Crystal; Space group; System; Functional; Remark; Maximum zone-center phonon frequency (no LO-TO splitting) [cm^-1]; observed
ordered PtGe0.5Si0.5; #6; -; PET-MAD-S 1.6 (machine-learned potential); without LO-TO splitting; 368; -
ordered Sn0.25Si0.75; #115; +2.25% uniaxial strain along [110]; PET-OMat-S (machine-learned potential); without LO-TO splitting; 439; -
Mo1 N2 Ta1; #164; -; PBE; without LO-TO splitting; 560; -
N2 O1 Ti2; #36; on the lattice of Ge2N2O; PBEsol; without LO-TO splitting; 857; -
Ba1 Cd2 O4 Zn1; #123; -; MACE-MPA-0 (machine-learned potential); without LO-TO splitting; 556; -
B4 MgO; -; +1.6% uniaxial strain along [0001]; PBEsol; without LO-TO splitting; 519; unstrained MgO (rocksalt, Fm-3m): highest zone-centre phonon = 396 cm⁻¹ (single crystal, 300 K, infrared spectroscopic ellipsometry)
CuPt-ordered In0.5Ga0.5Sb; #160; -2% uniaxial strain along [11-20]; PBEsol; without LO-TO splitting; 207; -
ordered RuGe0.25Si0.75; #146; +2% biaxial strain in the (0001) plane; PET-OMAD-S (machine-learned potential); without LO-TO splitting; 407; -
C2 Hf1 Si1; #156; -; PET-OMat-S (machine-learned potential); without LO-TO splitting; 855; -
O6 Pb4 Pt1; #167; -; SevenNet-l3i5 (machine-learned potential); without LO-TO splitting; 523; -
Hf1 Si8 Ta3; #38; -; PET-OMAD-S (machine-learned potential); without LO-TO splitting; 462; -
Ge3Si; C2/m; +2% uniaxial strain along [001]; LDA; without LO-TO splitting; 461; -
B2 MgAg; Pm-3m; +3% biaxial strain in the (001) plane; EAM (force field); without LO-TO splitting; 241; -
Lu2InGaO6; P-3m1; -; PBEsol; without LO-TO splitting; 658; -
N5 Ti2 V2 Zr1; #8; -; PET-OMat-S (machine-learned potential); without LO-TO splitting; 626; -
zincblende CdSe; -; +1.5% biaxial strain in the (111) plane, other dimensions held; PBE+D4; without LO-TO splitting; 161; unstrained CdSe (zincblende, F-43m): zone-centre TO phonon = 169 cm⁻¹ (300 K)
Bi2 Se1 Te2; -; two-dimensional structure; PET-OMAD-S (machine-learned potential); without LO-TO splitting; 172; -
Mo1 Se1 Te1; #187; +1.5% shear strain between [11-20] and [0001]; rVV10; without LO-TO splitting; 316; -
ordered PbTe0.5S0.5; #123; +1.8% shear strain between [110] and [001]; PBE; without LO-TO splitting; 86; -
Co1 Mn1 Pd1 Pt1; #99; -; PBE; without LO-TO splitting; 230; -
α′-Ag3In; -; at 20 GPa; PBEsol; without LO-TO splitting; 218; -
LiH; Fm-3m; +1.5% uniaxial strain along [110]; r2SCAN; without LO-TO splitting; 628; unstrained LiH (Fm-3m): highest zone-centre phonon = 590.4 cm⁻¹ (zone-centre TO phonon)
Ni3 Pt5; #35; -; MEAM (force field); without LO-TO splitting; 228; -
alpha-cristobalite SiO2; -; +2% uniaxial strain along [001], other dimensions held; SevenNet-l3i5 (machine-learned potential); without LO-TO splitting; 1182; unstrained SiO2 (P41212): highest zone-centre phonon = 1196 cm⁻¹ (powder, infrared spectroscopy)